NbWSe4 (P-6m2)
functional: rVV10
lattice constant a: 3.427 Å
lattice constant c: 13.06 Å
density: 7.409 g/cm³
mean distance to the nearest neighbour: 2.605 Å

PbZnSSe (P3m1), +0.75% uniaxial deformation along [1-100]
functional: PBE+D3(BJ)
lattice constant a: 3.937 Å
lattice constant c: 15.16 Å
density: 6.290 g/cm³
mean distance to the nearest neighbour: 2.555 Å
shortest distance from Se to its first shell of neighbours: 2.763 Å
longest distance from Se to its first shell of neighbours: 2.810 Å

sidorenkite (Na3MnCPO7), -1.6% uniaxial deformation along [010]
functional: GGA-PBEsol
lattice constant a: 5.157 Å
lattice constant b: 6.630 Å
lattice constant c: 9.032 Å
density: 2.999 g/cm³
mean distance to the nearest neighbour: 1.694 Å
shortest distance from Mn to its first shell of neighbours: 2.080 Å
experimental value: Na3MnCPO7 (P21/m): a = 8.99, b = 6.74, c = 5.16 Å (synchrotron powder XRD, on the paper's own axes); unstrained Na3MnCPO7 (sidorenkite, P21/m): density 2.9 g/cm³

GaAlB2N4 (Cm), Cm atomic arrangement with 46% mixed pairs
functional: GGA-PBEsol
lattice constant a: 10.68 Å
lattice constant b: 2.862 Å
lattice constant c: 4.945 Å
density: 4.321 g/cm³
mean distance to the nearest neighbour: 1.645 Å

LuScTa2O8 (P2), under biaxial strain of -0.8% in the (001) plane
functional: GGA-PBE
lattice constant a: 4.880 Å
lattice constant b: 5.729 Å
lattice constant c: 5.238 Å
density: 8.055 g/cm³
mean distance to the nearest neighbour: 1.974 Å
shortest distance from O to its first shell of neighbours: 1.901 Å

Sn2GeSiO8 (Imm2)
functional: r²SCAN
lattice constant a: 6.423 Å
lattice constant b: 6.461 Å
lattice constant c: 5.992 Å
density: 6.225 g/cm³
mean distance to the nearest neighbour: 1.858 Å

AgCuAl6 (P4/mmm), under biaxial strain of +1.6% in the (001) plane
functional: LDA
lattice constant a: 5.652 Å
lattice constant c: 3.890 Å
density: 4.453 g/cm³
mean distance to the nearest neighbour: 2.758 Å
shortest distance from Cu to its first shell of neighbours: 2.740 Å
longest distance from Cu to its first shell of neighbours: 2.826 Å

Mn2Pd3Si2 (Pbam)
functional: GGA-PBE
lattice constant a: 6.190 Å
lattice constant b: 8.712 Å
lattice constant c: 3.853 Å

Co3Ni2Si10 (Immm), under biaxial strain of +3% in the (001) plane
functional: GGA-PBEsol
lattice constant a: 3.877 Å
lattice constant b: 5.493 Å
lattice constant c: 18.35 Å
density: 4.886 g/cm³
mean distance to the nearest neighbour: 2.308 Å
shortest distance from Co to its first shell of neighbours: 2.299 Å

Mg3PAs (Cmme), +1.2% uniaxial deformation along [001]
functional: GGA-PBEsol
lattice constant a: 8.444 Å
lattice constant b: 8.678 Å
lattice constant c: 6.142 Å
density: 2.639 g/cm³
mean distance to the nearest neighbour: 2.610 Å
shortest distance from Mg to its first shell of neighbours: 2.588 Å

Cd2ZrTiO6 (P4/mmm)
functional: GGA-PBEsol
lattice constant a: 3.995 Å
lattice constant c: 7.890 Å
density: 6.064 g/cm³
mean distance to the nearest neighbour: 2.098 Å

SnGe3 (P-3m1), under biaxial strain of +1.5% in the (0001) plane
functional: GGA-PBEsol
lattice constant a: 4.226 Å
lattice constant c: 13.61 Å
density: 5.313 g/cm³
mean distance to the nearest neighbour: 2.511 Å
shortest distance from Ge to its first shell of neighbours: 2.463 Å
longest distance from Ge to its first shell of neighbours: 2.614 Å

Ga2NCl (P-6m2), at a pressure of 2 GPa
functional: rev-vdW-DF2
lattice constant a: 3.232 Å
lattice constant c: 16.68 Å
density: 4.159 g/cm³
mean distance to the nearest neighbour: 2.209 Å
shortest distance from Cl to its first shell of neighbours: 2.552 Å
longest distance from Cl to its first shell of neighbours: 2.552 Å

titanium dioxide-B
functional: LDA
lattice constant a: 12.08 Å
lattice constant b: 3.705 Å
lattice constant c: 6.477 Å
density: 3.828 g/cm³
mean distance to the nearest neighbour: 1.839 Å
β of the conventional cell: 107.0 °
experimental value: a = 12.179, b = 3.741, c = 6.525 Å (powder, diffraction, on the paper's own axes), density 3.73 g/cm³ (TiO2(B), monoclinic)

Rb2Cu2Cl3Br3 (Cm), +2% uniaxial deformation along [100]
functional: GGA-PBEsol
lattice constant a: 12.39 Å
lattice constant b: 6.835 Å
lattice constant c: 6.125 Å
density: 4.125 g/cm³
mean distance to the nearest neighbour: 2.573 Å
shortest distance from Cl to its first shell of neighbours: 2.311 Å

HfMn6Sn6 (P6/mmm), +0.75% biaxial strain in the (0001) plane
functional: GGA-PBE
lattice constant a: 5.434 Å
lattice constant c: 8.935 Å
density: 8.869 g/cm³
mean distance to the nearest neighbour: 2.748 Å
shortest distance from Mn to its first shell of neighbours: 2.710 Å
longest distance from Mn to its first shell of neighbours: 2.811 Å
experimental value: unstrained HfMn6Sn6 (P6/mmm): a = 5.449, c = 8.977 Å (300 K, neutron powder diffraction)

ScSbSe2Te (R3m)
functional: PBE+D3(BJ)
lattice constant a: 3.983 Å
lattice constant c: 28.63 Å
density: 5.728 g/cm³
mean distance to the nearest neighbour: 2.791 Å
shortest distance from Te to its first shell of neighbours: 2.837 Å
longest distance from Te to its first shell of neighbours: 2.837 Å

fcc Ca (Fm-3m), at 4 GPa
functional: GGA-PBE
lattice constant a: 5.215 Å
density: 1.877 g/cm³
mean distance to the nearest neighbour: 3.688 Å
shortest distance from Ca to its first shell of neighbours: 3.688 Å
longest distance from Ca to its first shell of neighbours: 3.688 Å
change in volume: -15.90 %
experimental value: Ca (fcc, Fm-3m) at ambient pressure: density 1.53 g/cm³ (293 K); Ca (α, fcc, Fm-3m) at ambient pressure: a = 5.56 Å (298 K)

HfCr2Ni9 (I4/mmm)
functional: GGA-PBE
lattice constant a: 3.583 Å
lattice constant c: 21.77 Å

CdZn4S5 (R3m), +1.5% uniaxial strain along [0001]
functional: GGA-PBEsol
lattice constant a: 3.826 Å
lattice constant c: 48.31 Å
density: 4.345 g/cm³
mean distance to the nearest neighbour: 2.348 Å
shortest distance from Cd to its first shell of neighbours: 2.475 Å
longest distance from Cd to its first shell of neighbours: 2.523 Å

Zn8Se7Te (R3m)
functional: GGA-PBEsol
lattice constant a: 4.027 Å
lattice constant c: 78.87 Å
density: 5.413 g/cm³
mean distance to the nearest neighbour: 2.449 Å
shortest distance from Se to its first shell of neighbours: 2.426 Å
longest distance from Se to its first shell of neighbours: 2.457 Å

CuPt-ordered In2PAs
functional: GGA-PBE
lattice constant a: 4.284 Å
lattice constant c: 21.00 Å
density: 5.008 g/cm³
mean distance to the nearest neighbour: 2.602 Å
shortest distance from P to its first shell of neighbours: 2.579 Å
longest distance from P to its first shell of neighbours: 2.605 Å

Ge3SnS2Te2 (P4/mmm), at a pressure of 1 GPa
functional: r²SCAN
lattice constant a: 4.125 Å
lattice constant c: 11.54 Å
density: 5.546 g/cm³
mean distance to the nearest neighbour: 2.843 Å
shortest distance from Te to its first shell of neighbours: 2.835 Å
longest distance from Te to its first shell of neighbours: 2.936 Å

Al2PAs (P3m1)
functional: GGA-PBE
lattice constant a: 3.964 Å
lattice constant c: 13.02 Å
density: 2.995 g/cm³
mean distance to the nearest neighbour: 2.417 Å
shortest distance from P to its first shell of neighbours: 2.393 Å
longest distance from P to its first shell of neighbours: 2.413 Å

neodymium orthoferrite (Pm-3m)
functional: GGA-PBEsol
remark: not the ground state
lattice constant a: 3.767 Å
density: 7.705 g/cm³
mean distance to the nearest neighbour: 2.040 Å
shortest distance from Nd to its first shell of neighbours: 2.664 Å
longest distance from Nd to its first shell of neighbours: 2.664 Å
experimental value: NdFeO3 (orthorhombic, Pnma): density 7.01 g/cm³

Na6SbPTe8 (Amm2)
functional: r²SCAN
lattice constant a: 11.34 Å
lattice constant b: 11.24 Å
lattice constant c: 7.962 Å
density: 4.294 g/cm³
mean distance to the nearest neighbour: 2.840 Å

NbRuCuAl (Pmmm), under biaxial strain of +2.4% in the (001) plane
functional: r²SCAN
lattice constant a: 3.171 Å
lattice constant b: 4.351 Å
lattice constant c: 4.331 Å
density: 7.905 g/cm³
mean distance to the nearest neighbour: 2.684 Å
shortest distance from Al to its first shell of neighbours: 2.684 Å

TiMoCN (P3m1)
functional: GGA-PBE
lattice constant a: 2.935 Å
lattice constant c: 11.05 Å
density: 6.841 g/cm³
mean distance to the nearest neighbour: 2.161 Å
shortest distance from Ti to its first shell of neighbours: 2.126 Å
longest distance from Ti to its first shell of neighbours: 2.232 Å

Ge2Al2Te5 (P-3m1), under biaxial strain of +1.2% in the (0001) plane
functional: rev-vdW-DF2
lattice constant a: 4.153 Å
lattice constant c: 16.68 Å
density: 5.577 g/cm³
mean distance to the nearest neighbour: 2.873 Å
shortest distance from Te to its first shell of neighbours: 2.748 Å
longest distance from Te to its first shell of neighbours: 3.025 Å

Lu6AuCd (Pm-3), at 6 GPa
functional: GGA-PBE
lattice constant a: 5.736 Å
density: 11.96 g/cm³
mean distance to the nearest neighbour: 2.936 Å

IrRhNiAl3 (P4mm)
functional: GGA-PBEsol
lattice constant a: 2.956 Å
lattice constant c: 8.774 Å
density: 9.418 g/cm³
mean distance to the nearest neighbour: 2.536 Å

Ga2AlPAs2 (P3m1), under biaxial strain of -0.5% in the (0001) plane
functional: GGA-PBE
lattice constant a: 3.985 Å
lattice constant c: 9.822 Å
density: 4.270 g/cm³
mean distance to the nearest neighbour: 2.426 Å
shortest distance from Ga to its first shell of neighbours: 2.424 Å
longest distance from Ga to its first shell of neighbours: 2.483 Å